First-principles data

[PBEsol+DMFT] MgNiH3 (Pm-3m, No. 221): theoretical energy gap = 0.0 eV
[HSE06] Y6Sb2AsTe3 (P-1, No. 2), neutral Y vacancy (V_Y) (next to 3 Sb and 3 Te), 36-atom cell, chemical potentials of the pure elements (remark: doubtful: it includes the strain energy of another functional's geometry): formation enthalpy = 1.9 eV
[r2SCAN+D3(BJ)] Ti2PdS6 (P-1), sheet, 3 layers: cleaving energy = 0.5 J/m²
[PBEsol+DMFT] Ti2VO6 (P42/mnm, No. 136), neutral Ti vacancy (Vac_Ti), cell size N_atoms = 36: maximum long-time d-shell magnetic moment in the paramagnetic phase = 0.027 μB, largest instantaneous d-shell magnetic moment = 1.457 μB
[HSE06] LaNbPO (P4/nmm), (100) surface, 12.0 Å film: work function φ = 3.5 eV
[r2SCAN] Cs2KInBr4 (I4/mmm, No. 139): theoretical energy gap = 3.2 eV
[HSE12] barium magnesium tetrafluoride (Cmc21, No. 36), (010)-oriented surface, 14.6-Å-thick slab: theoretical lowest direct bandgap = 9.111 eV [observed: bulk BaMgF4 (Cmc21): optical gap = 9.5 eV (absorption onset from transmission and excitation spectra)]
[HSE06] RhPdGa (I4mm, No. 107), neutral Rh-on-Ga antisite (Rh_Ga), cell size N_atoms = 27: electronic density of states near the Fermi level (within about 0.4 eV) = 0.487 states/eV per atom
[PBEsol] Ga2GeSe (I-42d, No. 122): CBM effective mass = 0.02 mₑ
[PBEsol] Ta2Nb2Ru (I4/mmm, No. 139), (110)-oriented surface, 9.0-Å-thick slab: electronic density of states near the Fermi level (within about 0.2 eV) = 0.991 states/eV per atom
[PBEsol] CaLa2HfO6 (P21/c): lowest optical phonon frequency at Γ (imaginary shown as negative) = 65.81 1/cm
[PBEsol] thallous chloride (Fm-3m, No. 225), (001)-oriented surface, 12.7-Å-thick slab: ionization potential = 5.4 eV
[r2SCAN+rVV10] ordered Hf0.75Ti0.25Se2 (R-3m, No. 166), 2D sheet, thickness of 2 layers: ionization potential = 5.7 eV
[HSE06] Mo4Rh5Zn (P4/mmm, No. 123), (110)-oriented surface, 5.8-Å-thick slab (remark: doubtful: it includes the strain energy of another functional's geometry): γ_surf = 3.0 J/m²
[HSE06] NaBC (P63/mmc): theoretical largest gap near E_F = 1.701 eV, theoretical HOMO-LUMO gap = 1.701 eV
[r2SCAN] SrSnS3 (Cmcm, No. 63), As atom occupying a S lattice site (As_S) (5-fold site), substitution level 1/18: net magnetic moment of the simulation cell (spin only) = 1 μB, largest atomic spin magnetic moment = 0.502 μB
[r2SCAN] Pb7Se3Te4 (Cm, No. 8), neutral Te-on-Pb antisite (Te_Pb) (site 7 of 7), cell size N_atoms = 42: theoretical HOMO-LUMO gap = 0.195 eV
[r2SCAN+SOC] Nb2MoCu (P4/mmm, No. 123), W atom occupying a Mo lattice site (W_Mo), substitution level 1/8: electronic density of states near the Fermi level (within about 0.4 eV) = 0.736 states/eV per atom
[PBEsol] NpSeO5, 2D sheet: E_vac − E_CBM = 5.6 eV
[r2SCAN] PrPdGa (Pnma, No. 62): magnetization M = 0.8 μ_B/atom
[r2SCAN] Rh2NiAl (Fm-3m, No. 225), (110)-oriented surface, 10.4-Å-thick slab: mean nearest-neighbour distance = 2.527 Å, film thickness t from the outermost nuclear positions = 8.393 Å, minimum atomic pair distance r_min = 2.484 Å
[r2SCAN+rVV10] Ti5Co6Ni (C2/m), neutral Co vacancy (next to 5 Co, 2 Ni and 6 Ti), 24-atom cell: electronic density of states near the Fermi level (within about 0.4 eV) = 0.729 states/eV per atom
[vdW-DF2] RuPtNiAl3 (P4mm, No. 99), Zn atom occupying a Pt lattice site (Zn_Pt), substitution level 1/4 (remark: doubtful: it includes the strain energy of another functional's geometry): substitution energy E_sub = 1.9 eV
[PBEsol] Zr2Ta2WC5 (C2/m, No. 12), (100)-oriented surface, 9.2-Å-thick slab: electronic density of states near the Fermi level (within about 0.2 eV) = 0.312 states/eV per atom